Crystal & Space group & Case & Method & Remark & Result & measured \\
\hline
Mo4S4Se3Te & Pm & - & rev-vdW-DF2 & - & volume 19.7 Å³ per atom & - \\
wurtzite GaN & P6$_3$mc & - & PBE+D3 & - & volume 11.7 Å³ per atom & volume = 11.52 Å³/atom (diffraction) \\
MgSn2I6 & P-31m & - & PET-OMat-S+D3(BJ) (machine-learned potential) & - & volume 38.1 Å³ per atom & - \\
SnTe$_2$ & - & two-dimensional (2D) nanosheet, bilayer, parallel stacking, Te over Te & RPBE+D3 & doubtful & density of states within about 0.2 eV of the Fermi level 0.463 states/eV per atom & - \\
Mg$_3$Sb$_2$As$_2$P$_2$ & P$\bar{4}$2m & 2/2 superlattice & rVV10 & - & formation energy -0.11 eV per atom & - \\
Na$_2$Bi$_2$S$_3$Se & Imm2 & - & PBE & - & volume 24.8 Å³ per atom & - \\
CoO2 & - & sheet, two layers, turned 180°, O over O & LDA+U & - & electron affinity 7.69 eV & - \\
CrFeCN & P3m1 & 1/1 superlattice & r2SCAN & - & density of states within about 0.4 eV of the Fermi level 0.721 states/eV per atom; spin polarisation near the Fermi level 14.65 %; largest spin moment on one atom 2.052 μB & - \\